Computed values

MgLu2S3 (P-3m1) was studied in GGA-PBEsol (remark: without LO-TO splitting), where its top zone-centre optical mode equals 353 cm-1.
SnPbAs2 (R3m) was studied in rVV10, where its mean atomic volume equals 27.2 Å3/atom.
C16H16N2S4 (P-1) was studied in vdW-DF3-opt1, where its computed lowest direct band-gap energy E_dir equals 1.833 eV.
SbAs3Te6 (P21/m) (+3.6% biaxial strain in the (001) plane) was studied in HSE, where its computed lowest direct band-gap energy E_dir equals 0.735 eV, its energy relative to the unstrained structure equals 9.771 meV/atom and its average in-plane stress (tensile positive) equals 1.329 GPa.
Within HSE, chalcopyrite cadmium germanium diphosphide (I-42d) (+4.5% (001) biaxial strain, out-of-plane dimension fixed) is found to have a computed VBM–CBM gap of 1.04 eV. Experiment gives unstrained CdGeP2 (I-42d) a band gap of 1.8 eV.
CsGaTe2 (Ama2) (+2.25% [100]/[001] shear strain) was studied in r²SCAN, where its m_e* equals 0.76 m0.
Within HSE, CdHg3S4 (Fmm2) is found to have a mean atomic volume of 26.0 Å3/atom.
Within LDA, Lu2S2Te (Immm) is found to have a computed VBM–CBM gap of 1.52 eV.
Within HSE, SrCd2Hg6 (Immm) is found to have a mean atomic volume of 26.2 Å3/atom.
VGaF3 (Pm-3m) (-1% biaxial strain in the (001) plane) was studied in HSE, where its maximum site-projected spin moment equals 2.404 Bohr magnetons, its energy relative to the unstrained structure equals 1.588 meV/atom and its average in-plane stress (tensile positive) equals -1.830 GPa.
Within HSE, PtTl2F6 (P-3m1) (-3% uniaxial deformation along [1-100]) is found to have a computed lowest direct band-gap energy E_dir of 3.854 eV and a median of the optical transition energies of 8.518 eV.
cadmium aluminum oxide (Imma) (biaxially strained by +3% in the (001) plane) was studied in HSE, where its maximum distance from Al to its first-shell neighbors equals 2.104 angstrom and its strain along the (001) plane normal equals -2.631 %.
PdNi2In (P4/mmm) was studied in GGA-PBEsol, where its crystal density equals 10.32 g cm⁻³, its average nearest-neighbor distance equals 2.668 angstrom, its length of lattice vector a equals 3.828 angstrom, its lattice parameter c equals 3.717 angstrom and its average of the 12 shortest interatomic distances from the In site equals 2.681 angstrom.
Sc2GeSe4 (C2/m) was studied in r²SCAN, where its mean atomic volume equals 24.5 Å3/atom.
Within EAM (force field), Pt2FeNi (Imm2) (remark: doubtful: it relaxed to a cell whose proportions differ from the given one's by over 8%) is found to have a bulk modulus B of 241 GPa.
Within GGA-PBEsol, TaNb3As2P2 (Cm) (biaxially strained by +2.25% in the (001) plane) is found to have an energy relative to the unstrained structure of 13.96 meV/atom and an average in-plane stress (tensile positive) of 6.394 GPa.
Within rVV10, AgSbS16F6 (C2/c) is found to have a mean atomic volume of 21.6 Å3/atom. Experimentally, it has a volume of 21.92 Å³/atom (diffraction).
Within LDA, K2N2Cl (C2/m) is found to have a formation energy per atom of -1.24 eV/atom.
Pt2Ni3 (I4/mmm) (same cell size and shape as Pt2Ag3) was studied in r²SCAN, where its magnetization M equals 0.73 μ_B/atom.
Within HSE, Hg3ZnS2Se2 (Cmm2) (under uniaxial strain of -3% in the [100] direction, other dimensions fixed) is found to have a computed lowest direct band-gap energy E_dir of 0.662 eV.
V5CuC2 (Immm) was studied in vdW-DF-cx, where its DOS within ~0.2 eV of E_F equals 0.725 states/eV per atom.
tungsten digermanide (Pnma) was studied in SCAN, where its DOS within ~0.4 eV of E_F equals 0.122 states/eV per atom.
Within GGA-PBEsol, ZrPdSi (Pnma) (biaxially strained by +4.5% in the (001) plane) is found to have a computed VBM–CBM gap of 0.00 eV.
Cd2Hg2SeTe3 (Cm) was studied in GGA-PBEsol, where its formation energy per atom equals -0.26 eV/atom.
Within HSE, hemusite (Cu6SnMoS8) (under 8 GPa pressure) is found to have a computed VBM–CBM gap of 1.64 eV.
Within HSE03, Sc2MnAuC (P4/mmm) (remark: not the ground state) is found to have a DOS within ~0.2 eV of E_F of 0.282 states/eV per atom and a near-E_F spin polarization of 40.58 %.
Sn4SSe3 (C2/m) (-0.8% uniaxial deformation along [001]) was studied in r²SCAN, where its energy relative to the unstrained structure equals 0.369 meV/atom and its uniaxial stress (+ tensile, − compressive) equals -0.491 GPa.
Within r²SCAN, bismuth tungsten oxide (Aea2) (biaxially strained by -1% in the (100) plane) (remark: doubtful) is found to have a m_e* of 1.93 m0.
Within CAM-B3LYP, C6H4FNO (P21) is found to have a computed VBM–CBM gap of 5.57 eV.
Within r2SCAN+D4, RbMg4Sb3 (P4/mmm) is found to have a mean atomic volume of 30.9 Å3/atom.
W2Mo2NbCrC6 (Cm) (-3.6% biaxial strain in the (001) plane) was studied in HSE, where its computed VBM–CBM gap equals 0.00 eV.
Within r²SCAN, TaFe3 (Fm-3m) is found to have an isotropic Poisson ratio (VRH) of 0.321, a polycrystalline P-wave velocity of 4.968 km s⁻¹, a transverse sound velocity v_t of the polycrystalline aggregate of 2.550 km s⁻¹ and a θ_D from elastic constants of 362.2 K.